Simulation summary

PtSe₂, Bi(Pt) defect in a sheet, x_Bi = 8.33%; DFT (PBE); density of states within about 0.4 eV of the Fermi level: 0.094 states/eV per atom
rhombohedral ordered Ge₀.₄Si₀.₆ [R3̄m]; DFT-LDA; theoretical widest gap near the Fermi level: 0.455 eV; theoretical gap between filled and empty levels: 0.455 eV
orthorhombic Sc₂In₄AlGaN₈ [Amm2]; DFT (PBE) (remark: doubtful: the cells may differ in a second way, such as a distortion that only some of them made, so their differences needn't come from the stated change); mean distance from Al to its 6 nearest neighbours: 2.192 Å
monoclinic ordered SnS₀.₅Te₀.₅(010) slab [Cm], 4.3 Å thick layer; DFT-LDA; electron affinity: 3.76 eV
orthorhombic MoSi₂C₃ [Imm2]; DFT (PBEsol); theoretical band gap: 0.00 eV
tetragonal CsReO₄(001) slab [I4₁/amd], 14.7 Å thick layer; r2SCAN meta-GGA; mean distance to the nearest neighbour: 1.964 Å; distance between the film's outermost nuclei: 12.97 Å; shortest distance between two atoms: 1.738 Å
monoclinic ordered Sn₀.₂₅Si₀.₂₅Ge₀.₅ [Pm], neutral V(Ge) defect (site 6 of 6), 24-atom supercell, elemental reference states; PET-OMAD-S (machine-learned potential); formation energy: 1.46 eV
thortveitite-type Cd₂As₂O₇ [C2/m]; DFT (PBEsol); shortest distance between two atoms: 1.696 Å
HfTaNbC3 [Imm2]; PET-OMAD-S (machine-learned potential); volume: 11.3 Å³/atom
rhombohedral ordered In₀.₅Ga₀.₅S [R3m], free-standing 2D crystal, 4-layer; SevenNet-l3i5+D3(BJ) (machine-learned potential); cleavage energy: 0.27 J/m2
rhombohedral Sc₂SeTe₂ [R3̄m], free-standing 2D crystal, 1-layer-thick film; DFT-LDA; density of states within about 0.2 eV of the Fermi level: 0.111 states/eV per atom
trigonal ordered In₀.₂₅Ga₀.₇₅N [P3m1], neutral V(Ga) defect (site 3 of 3), 32-atom supercell; r2SCAN meta-GGA; net spin moment of the cell: 3.001 μB; largest spin moment on one atom: 0.574 μB
orthorhombic Ga₂AlP₃(100) slab [Imm2], 7.7 Å thick layer; DFT (PBE) (remark: doubtful: it includes the strain energy of another functional's geometry); surface energy: 0.82 J/m2
orthorhombic TaNbAsP(010) slab [Imm2], 3.4 Å thick layer; DFT (PBE); density of states within about 0.2 eV of the Fermi level: 0.605 states/eV per atom
trigonal Si₃CGe₂(112̄0) slab [P3m1], 3.6 Å thick layer; DFT (PBEsol); mean distance to the nearest neighbour: 2.084 Å; distance between the film's outermost nuclei: 2.804 Å; shortest distance between two atoms: 1.806 Å
CoNiIn2 [P4/mmm], (110) surface, 4.4 Å film; r2SCAN meta-GGA; density of states within about 0.2 eV of the Fermi level: 0.576 states/eV per atom; spin polarisation near the Fermi level: -12.81 %; largest spin moment on one atom: 1.772 μB
monoclinic WMoSTe₃ [C2/m], free-standing 2D crystal, 1-layer-thick film; DFT-LDA; formation energy: -0.34 eV/atom
tetragonal LiNiP(100) slab [P4/nmm], 7.5 Å thick layer; PET-OMat-S (machine-learned potential); surface energy: 0.89 J/m2
tetragonal ZrGa₃ [I4/mmm]; DFT (PBEsol); density of states within about 0.4 eV of the Fermi level: 0.292 states/eV per atom
cubic RuRhGa₂ [Fm3̄m], neutral V(Rh) defect, 32-atom supercell; DFT (PBEsol); mean outward shift of the defect site's first shell of neighbours: -0.053 Å; largest shift of a host atom: 0.053 Å
monteponite (CdO); SCAN; theoretical gap between filled and empty levels: 0.000 eV
YIn2N3 [Immm], (010) surface, 4.8 Å film; PW91 (remark: doubtful: it includes the strain energy of another functional's geometry); surface energy: 0.69 J/m2
GaTeCl [Pnnm]; PBE+D3; electron effective mass: 0.49 m_e
anti-CdI2-type Ti₂O(101̄1) slab [P3̄m1], 11.4 Å thick layer; PW91 (remark: doubtful: it includes the strain energy of another functional's geometry); surface energy: 1.56 J/m2
hexagonal V₂STe₂(112̄0) slab [P6̄m2], 7.5 Å thick layer; DFT (PBEsol); surface energy: 0.56 J/m2
W₄S₃O₅, neutral V(S) defect (site 1 of 2) in a sheet, 36-atom supercell; DFT (PBEsol); height between the outermost atoms: 3.422 Å; mean outward shift of the defect site's first shell of neighbours: 0.003 Å; largest shift of a host atom: 0.151 Å
A15 Ta3Au [Pm-3n]; AM05 (remark: doubtful); density of states within about 0.4 eV of the Fermi level: 1.081 states/eV per atom
rhombohedral ordered Cd₀.₅Zn₀.₅S(112̄0) slab [R3m], 11.8 Å thick layer; DFT (PBEsol); ionization potential: 5.99 eV
TlIn2I3, sheet; PET-OMAD-S (machine-learned potential); formation energy: -0.53 eV/atom
orthorhombic ZrO₂ [Pca2₁]; DFT (PBEsol); volume: 11.2 Å³/atom [observed: volume 11.28 Å³/atom (diffraction)]
tetragonal LaIrSi₃ [I4mm]; vdW-DF2; density of states within about 0.2 eV of the Fermi level: 0.334 states/eV per atom
rhombohedral Sb [R-3m], (11-20) surface, 6.6 Å film; r2SCAN meta-GGA; surface energy: 0.45 J/m2